First-principles data

The (001) surface of Fe2N in Pbcn (7.1 Å film) was studied in PBE, where its near-Fermi-level density of states (DOS, window half-width ≈ 0.2 eV) equals 1.025 states/eV per atom, its spin polarization ratio near the Fermi energy equals -34.43 % and its maximum site-projected spin moment equals 2.307 μ_B.
Within WC, simple cubic Ge is found to have a near-Fermi-level density of states (DOS, window half-width ≈ 0.2 eV) of 0.463 states/eV per atom and a mean Fermi velocity ⟨v_F⟩ of 14.22 10⁵ m/s.
MoTaN in P4/nmm was studied in PBE, where its near-Fermi-level density of states (DOS, window half-width ≈ 0.2 eV) equals 0.260 states/eV per atom.
Within r²SCAN, β-Co is found to have a near-Fermi-level density of states (DOS, window half-width ≈ 0.2 eV) of 0.687 states/eV per atom, a mean Fermi velocity ⟨v_F⟩ of 5.275 10⁵ m/s, a spin polarization ratio near the Fermi energy of -64.27 % and a maximum site-projected spin moment of 1.912 μ_B. Experiment gives Co (cubic close-packed (fcc), nanocrystalline, Fm-3m) an ordered moment of 1.8 μB (film, 21.6 nm, for Co, 300 K, SQUID magnetometry).
an ordered W0.5Mo0.5GeSi(100) slab in Cmmm (thickness t = 9.3 Å) was studied in r²SCAN, where its near-Fermi-level density of states (DOS, window half-width ≈ 0.2 eV) equals 0.502 states/eV per atom.
Hg2Sr3 in P4/mbm was studied in r2SCAN+SOC (remark: doubtful), where its near-Fermi-level density of states (DOS, window half-width ≈ 0.2 eV) equals 0.842 states/eV per atom.
Within LDA, a two-dimensional structure of TiSSe in P3m1 (number of layers: 2) is found to have a near-Fermi-level density of states (DOS, window half-width ≈ 0.2 eV) of 0.262 states/eV per atom.
Within PBEsol, an ordered W0.5Mo0.5C(11-20) slab in P-6m2 (thickness t = 8.7 Å) is found to have a near-Fermi-level density of states (DOS, window half-width ≈ 0.2 eV) of 0.432 states/eV per atom.
rock-salt TiC in Fm-3m was studied in PBEsol, where its near-Fermi-level density of states (DOS, window half-width ≈ 0.2 eV) equals 0.150 states/eV per atom.
Within LDA, ordered Ta0.5Nb0.5N in P-6m2 is found to have a near-Fermi-level density of states (DOS, window half-width ≈ 0.2 eV) of 0.087 states/eV per atom.
The (100) surface of FeB-type TiSi in Pnma (16.3 Å film) was studied in r²SCAN, where its near-Fermi-level density of states (DOS, window half-width ≈ 0.2 eV) equals 0.456 states/eV per atom.
an orthorhombic PtSi(001) slab (thickness t = 5.9 Å) was studied in PBEsol, where its near-Fermi-level density of states (DOS, window half-width ≈ 0.2 eV) equals 0.524 states/eV per atom.
an AlAg(11-20) slab in R-3m (thickness t = 4.4 Å) was studied in PBEsol, where its near-Fermi-level density of states (DOS, window half-width ≈ 0.2 eV) equals 0.678 states/eV per atom.
Within optB88-vdW, a sheet of Ti2Te2P in R-3m (1 layer) is found to have a near-Fermi-level density of states (DOS, window half-width ≈ 0.2 eV) of 0.464 states/eV per atom.
The (100) surface of FeB-type HfSi in Pnma (13.7 Å film) was studied in PBE, where its near-Fermi-level density of states (DOS, window half-width ≈ 0.2 eV) equals 0.471 states/eV per atom.
Within PBE, a B2 AlCo(110) slab in Pm-3m (thickness t = 8.0 Å) is found to have a near-Fermi-level density of states (DOS, window half-width ≈ 0.2 eV) of 0.747 states/eV per atom.
Within r²SCAN, GaIn2AsSb2 in Imm2 is found to have a near-Fermi-level density of states (DOS, window half-width ≈ 0.2 eV) of 0.526 states/eV per atom.
an anti-NiAs-type NbN(10-10) slab (thickness t = 5.2 Å) was studied in PBE, where its near-Fermi-level density of states (DOS, window half-width ≈ 0.2 eV) equals 0.792 states/eV per atom.
Within PBEsol, an ordered Hf0.5Ti0.5N(110) slab in P4/mmm (thickness t = 4.4 Å) is found to have a near-Fermi-level density of states (DOS, window half-width ≈ 0.2 eV) of 0.535 states/eV per atom.
a CuTa3(111) slab in Pm-3m (thickness t = 4.6 Å) was studied in PBE, where its near-Fermi-level density of states (DOS, window half-width ≈ 0.2 eV) equals 1.369 states/eV per atom.
Within PBE, a (001) film of TiRuSi (about 7 Å thick (on the ordered crystal's own axes)) is found to have a near-Fermi-level density of states (DOS, window half-width ≈ 0.2 eV) of 1.064 states/eV per atom.
The (110) surface of TiMoN in I41md (5.9 Å film) was studied in PBE, where its near-Fermi-level density of states (DOS, window half-width ≈ 0.2 eV) equals 0.952 states/eV per atom.
an ordered TiGe0.5Si1.5(100) slab in C2 (thickness t = 6.4 Å) was studied in PBE, where its near-Fermi-level density of states (DOS, window half-width ≈ 0.2 eV) equals 0.659 states/eV per atom.
alpha-SnO in P4/nmm was studied in LDA, where its near-Fermi-level density of states (DOS, window half-width ≈ 0.2 eV) equals 0.036 states/eV per atom.